First-principles data

## PbAt2 [P6_3mc]
r²SCAN+rVV10 results
theoretical energy band gap: 1.85 eV

## HfZr3Pb2As2 [P-3m1], P-3m1-type order, 17% pairs of dissimilar atoms
HSE06 results
theoretical energy band gap: 0.00 eV

## Ta2IrNi8 [C2/m], (001) in-plane biaxial strain of +1.5%, no out-of-plane cell relaxation
r²SCAN+rVV10 results
theoretical energy band gap: 0.00 eV

## MoFeIr2 [P4/mmm], +2.4% strain applied along the [001] axis
HSE06 results
theoretical energy band gap: 0.00 eV

## CSi5 [R32], -0.5% (0001) biaxial strain
MS2 results
theoretical energy band gap: 0.63 eV

## InSnGaF6 [P3]
HSE06 results
theoretical energy band gap: 4.05 eV

## CsBrF6 [R-3m], -1.5% uniaxial strain along [0001]
DD-PBE0 results
theoretical energy band gap: 7.63 eV

## NbPt [Pmma], +3.6% shear deformation between [010] and [001]
HSE06 results
theoretical energy band gap: 0.00 eV
experiment: unstrained NbPt (phase not stated): band gap = 0 eV (a metal, no gap)

## RbLi3Al4H4 [Pm]
ωB97X results
theoretical energy band gap: 4.11 eV

## K2Pt4SeS5 [Cm], fixed Rb2Pt4SeS5 cell
r²SCANh results
theoretical energy band gap: 2.03 eV

## Rh7Si [Fm-3m]
r²SCAN results
theoretical energy band gap: 0.00 eV

## NbCoSe2 [P-4m2], +1.2% (001) biaxial strain
PBEsol+DMFT results
theoretical energy band gap: 0.00 eV

## As2Se3 [C2/m], +1% strain applied along the [010] axis
PBE0 results
theoretical energy band gap: 1.60 eV
experiment: unstrained As2Se3 (amorphous): optical gap = 1.76 eV (298 K, Tauc gap)

## Nb2ReS3Se3 [Cm]
HSEsol results
theoretical energy band gap: 0.00 eV

## MoO3 [Cmcm], +1% strain along [010], no Poisson relaxation
optB88-vdW results
theoretical energy band gap: 0.00 eV
experiment: unstrained MoO3 (orthorhombic layered, Pnma): band gap = 3.0 eV

## rhombohedral Bi2Te3 [R-3m], +2.4% strain along [0001], no Poisson relaxation
HISS results
theoretical energy band gap: 1.13 eV
experiment: unstrained Bi2Te3 (tellurobismuthite, R-3m): band gap = 0.15 eV

## PbCO3 [Pmmn], pressure: 8 GPa
HSE06 results
theoretical energy band gap: 4.96 eV
experiment: PbCO3 (Pnma) at ambient pressure: band gap = 4.4 eV

## Cs2CoF5 [P4/mmm]
r²SCAN results
theoretical energy band gap: 0.00 eV

## C16H6F4N2O2 [P21/c]
LDA results
theoretical energy band gap: 0.92 eV

## MnPd8 [I4/mmm], -1.5% biaxial strain in the (110) plane
PBEsol results
theoretical energy band gap: 0.00 eV

## Ni3Sb [P6_3/mmc], pressure: 5 GPa
MS1 results
theoretical energy band gap: 0.00 eV

## Fe7Pt2Pd5 [P4/mmm]
LDA results
theoretical energy band gap: 0.00 eV

## TaPt2S3Se3 [Cm]
rev-vdW-DF2 results
theoretical energy band gap: 0.00 eV

## Yb2H3Br [P-3m1]
HSE06 results
remark: 4f levels left out
theoretical energy band gap: 2.48 eV

## ZrTeSe [P-3m1], fixed PdTeSe cell
rVV10 results
theoretical energy band gap: 0.00 eV

## ZrNi8 [I4/mmm], AFM, alternating (001) planes
r²SCAN results
theoretical energy band gap: 0.00 eV

## Nb5CoRu5Pt [Imm2]
LDA results
theoretical energy band gap: 0.00 eV

## BaScPd2Sb2 [P-3m1]
HSE06 results
theoretical energy band gap: 0.00 eV

## Al7As3Bi4 [R3m]
r²SCAN results
remark: doubtful: the gap is so narrow that the bands may be crossed or inverted
theoretical energy band gap: 0.04 eV

## Co2Pt2Ni3 [R-3m], -3.6% strain applied along the [1-100] axis
PBEsol results
theoretical energy band gap: 0.00 eV

## Ag2CdSnSTe3 [Cc]
HISS+SOC results
theoretical energy band gap: 0.82 eV

## CuO [Cmce], input structure: Cmce, No. 64
TPSS results
theoretical energy band gap: 0.00 eV